DFT results

| Crystal | Space group | Case | Functional | Remark | Result | experimental value |
|---|---|---|---|---|---|---|
| WSe2 (tungsten diselenide) | - | freestanding sheet | HSEsol | - | computed lowest direct band-gap energy E_dir 2.052 eV | - |
| TaMnC | I-4m2 | - | PBEsol | not the ground state | formation energy from the elements -0.1 eV atom⁻¹ | - |
| Nb2O5 (niobium(V) oxide) | Pbam | - | SevenNet-l3i5 (machine-learned potential) | doubtful: it relaxed to a cell whose proportions differ from the given one's by over 8% | formation energy from the elements -2.5 eV atom⁻¹ | Nb2O5 (phase not stated): formation enthalpy -463.2 kcal/mol (298 K) |
| rock-salt GeC | Fm-3m | - | PBEsol+D3(BJ) | - | average volume per atom 10 Å3/atom | - |
| AlBN2 | P-6m2 | at 1.5 GPa | PBE+D3(BJ) | doubtful | unit cell dimension c 6.527 Å | - |
| SiO2 (silica) | P1 | ε_biax = -1.2% in the (001) plane | PBEsol | - | d_max from Si to its first coordination shell 1.644 Å; relative change in the (001) interplanar spacing 1.109 % | - |
| Al2NP | P3m1 | ε_biax = -2% in the (0001) plane | LDA | - | energy relative to the unstrained structure 8.847 meV per atom; ⟨σ∥⟩ (tension positive) -5.016 GPa | - |
| Cd2AsH | P4/mmm | - | r²SCAN | - | elastic stiffness constant C13 44.27 GPa; elastic stiffness constant C33 110.5 GPa; elastic stiffness constant C44 13.23 GPa; Hill-averaged Poisson ratio 0.417 | - |
| Al2In2P3As | Pm | fixed In2Al2P3Sb cell | PBEsol | - | mh* (harmonic average over directions) 0.167 m₀; VRH shear modulus G 35.60 GPa; E_Hill 87.89 GPa; Hill-averaged Poisson ratio 0.234; polycrystalline longitudinal sound velocity 5.217 km s⁻¹ | - |
| LuLaMgS4 | I4mm | - | PBEsol | - | computed lowest direct band-gap energy E_dir 1.980 eV | - |
| Al2YLaO6 | P4/mmm | - | HSEsol | - | computed band gap Eg 4.5 eV | - |
| LuNi2Si2 | I4/mmm | on the lattice of LuPt2Si2 | WC | - | electronic DOS in a window of about ±0.2 eV centered on the Fermi energy 0.638 states/eV per atom | - |
| InB4P5 | Cm | - | PET-OMAD-S (machine-learned potential) | without LO-TO splitting | top zone-centre optical mode 749 cm^-1 | - |
| PtWS4 | P2/m | - | rVV10 | - | average volume per atom 20 Å3/atom | - |
| MnS | F-43m | at 2 GPa | PBE | - | magnetic moment 2.4 Bohr magnetons per atom | - |
| B32 InLi | - | - | PET-OMAD-S (machine-learned potential) | - | lowest zone-center optical phonon frequency (negative if imaginary) 131.5 cm^-1 | - |
| Fe2Pd | C2/m | - | PBEsol | not the ground state | average volume per atom 12 Å3/atom | - |
| Pd3Nb4P8 | P-4m2 | at 12 GPa | PBEsol | - | electronic DOS in a window of about ±0.4 eV centered on the Fermi energy 0.400 states/eV per atom | - |
| Nb2SiN | P4/mmm | shear strain of +2.25% between the [110] and [001] directions | TPSS | - | electronic DOS in a window of about ±0.2 eV centered on the Fermi energy 0.616 states/eV per atom; mean carrier speed at the Fermi energy 5.429 10⁵ m/s; energy relative to the unstrained structure 1.360 meV per atom; shear stress 1.405 GPa | - |
| AgRb4Cl5 | Immm | - | PBE | - | computed band gap Eg 2.8 eV | - |
| ScGe2InTe5 | P3m1 | - | rev-vdW-DF2 | - | average volume per atom 29 Å3/atom | - |
| W2CuLi2O8 | P-1 | +3% uniaxial strain parallel to [100] | PBE+U | - | magnetic moment 0.1 Bohr magnetons per atom | - |
| Sr2HfMnO6 | P4/mmm | on the lattice of Sr2HfTiO6 | PBEsol | - | mean nearest-neighbour distance 2.109 Å; average nearest-neighbor distance at the 6-coordinate Mn site 1.962 Å | - |
| Cd3SnSe2Te2 | C2/m | ε_biax = +2% in the (001) plane | PET-OMAD-S (machine-learned potential) | - | energy relative to the unstrained structure 5.747 meV per atom; ⟨σ∥⟩ (tension positive) 1.758 GPa | - |
| NiPtCoRu | Pmmm | - | PET-OMat-S (machine-learned potential) | not the ground state | lowest zone-center optical phonon frequency (negative if imaginary) 116.7 cm^-1 | - |
| Al | Fm-3m | +2% biaxial strain in the (001) plane | PBE | - | average volume per atom 17 Å3/atom | unstrained Al (Fm-3m): volume 16.41 Å³/atom (diffraction) |
| Ga4N3F3 | C2 | - | PET-MAD-S 1.6 (machine-learned potential) | - | B0 149 GPa | - |
| collapsed tetragonal Ca122 | - | - | PET-OMat-S (machine-learned potential) | - | lowest zone-center optical phonon frequency (negative if imaginary) 149.5 cm^-1 | - |
| W2CdMgO8 | P2 | - | CHGNet 0.3.0 (machine-learned potential) | - | lowest zone-center optical phonon frequency (negative if imaginary) 71.18 cm^-1 | - |
| Mg4ZnO5 | I4/m | +2% biaxial strain in the (001) plane, other dimensions held | PBEsol | doubtful | mh* (harmonic average over directions) 2.401 m₀ | - |
| WNbSSe3 | P3m1 | - | r2SCAN+rVV10 | - | average volume per atom 21 Å3/atom | - |
| La2GeBr2 | - | freestanding sheet | LDA | - | computed band gap Eg 0.3 eV | - |